* ordered Zr0.5Ti0.5O2 (Cmmm, no. 65), under +4.5% shear between [100] and [010]: rigid-ion Morse (force field) (remark: without LO-TO splitting) highest Γ-point phonon frequency 909 1/cm [measured: unstrained Zr0.5Ti0.5O2 (alloy, Pbcn): highest zone-centre phonon 799 cm⁻¹ (Raman spectroscopy)]
* TiTa3C4 (P3m1): PET-OMat-S (machine-learned potential) enthalpy of formation -0.15 eV per atom
* ordered In0.25Ga0.25Al0.5Sb (Pmm2, no. 25), under an applied pressure of 1 GPa: PET-OMAD-S (machine-learned potential) lowest zone-center optical phonon frequency (negative if imaginary) 41.24 1/cm
* WN (P63/mmc, no. 194): rSCAN (remark: doubtful: it includes the strain energy of another functional's geometry) energy difference ΔE with respect to the wurtzite phase -123.5 meV atom⁻¹
* WSSe, two-dimensional structure: GFN1-xTB (tight binding) theoretical E_gap 2.11 eV
* Ti6SeS5 (P-6m2, no. 187), -0.75% biaxial strain parallel to (0001): PBEsol cell volume per atom 14.5 Å³/atom
* CdCaCl4, two-dimensional structure: PW91 electron affinity (EA) 4.06 eV
* MnVC2 (P-6m2, no. 187), -2% axial strain in the [0001] direction: MACE-MPA-0 (machine-learned potential) strain-induced change in total energy 4.486 meV atom⁻¹, σ (uniaxial, tension positive) -8.374 GPa
* Al2ZrO5 (Cmcm, no. 63): r2SCAN theoretical minimum direct energy gap 5.466 eV
* cubic Mg2Ge: MS2 bulk modulus B 55 GPa [measured: bulk modulus 54.6 GPa (single crystal, from measured single-crystal elastic constants)]
* Ba2ZrPbO6 (Fm-3m), +1% biaxial strain in the (111) plane: PBE strain-induced change in total energy 2.407 meV atom⁻¹, average of the two in-plane principal stresses (tension taken as positive) 2.371 GPa
* MgBi2 (Cmcm, no. 63): PBEsol volumetric mass density 8.949 g/cm3, average nearest-neighbor distance ⟨dNN⟩ 3.129 Å, lattice parameter a 3.425 Å, b 17.39 Å, cell parameter along the c axis 5.511 Å, Mg-site bond length averaged over the 12 nearest neighbours 3.288 Å
* SnPtSe4, two-dimensional structure, constrained to the SnPtS4 lattice: SCAN electron affinity (EA) 4.60 eV
* IrCoNi6Si8 (Pm): MACE-MPA-0 (machine-learned potential) cell volume per atom 12.3 Å³/atom
* Nb2CO (R-3m, no. 166): SevenNet-l3i5 (machine-learned potential) lowest zone-center optical phonon frequency (negative if imaginary) 108.7 1/cm
* fluorite-type CoSi2: PBE cell volume per atom 12.8 Å³/atom [measured: volume 12.87 Å³/atom (diffraction)]
* paratellurite (TeO2), +3% biaxial strain parallel to (100): PBEsol conduction-band effective mass 0.90 m₀
* Ba2RuTaO6 (Fm-3m): PBEsol mean density of states in a window of roughly ±0.2 eV centred on EF 0.346 states/eV per atom, spin polarization ratio near the Fermi energy -77.54 %, largest local spin magnetic moment μ_spin 0.579 μ_B, Voigt–Reuss–Hill shear modulus 98.20 GPa, Hill Young's modulus EH 250.7 GPa, Poisson's ratio (Voigt–Reuss–Hill average) 0.277
* ordered Ta2.5Nb2.5Ge3 (Cm, no. 8): PBE mean density of states in a window of roughly ±0.4 eV centred on EF 0.392 states/eV per atom
* ordered NiGe0.5Si0.5 (P21, no. 4): r2SCAN+rVV10 cell volume per atom 11.8 Å³/atom
* fct PtFe: PET-OMat-S (machine-learned potential) cell volume per atom 14.0 Å³/atom [measured: volume 13.80 Å³/atom (diffraction)]
* RhCu5Al2 (R-3m): BLYP enthalpy of formation -0.22 eV per atom
* Ba2TiMoO6 (P4/mmm, no. 123), -0.5% biaxial strain parallel to (001): PBE mean density of states in a window of roughly ±0.2 eV centred on EF 0.259 states/eV per atom, strain-induced change in total energy 0.786 meV atom⁻¹, average of the two in-plane principal stresses (tension taken as positive) -1.647 GPa
* Ba2TiSnO6 (P4/mmm, no. 123), -1% axial strain in the [001] direction: r2SCAN lattice parameter a 5.758 Å, cell parameter along the c axis 4.038 Å, volumetric mass density 6.662 g/cm3, average nearest-neighbor distance ⟨dNN⟩ 2.172 Å, minimum first-shell distance around O 1.985 Å, maximum first-shell bond length around oxygen 2.087 Å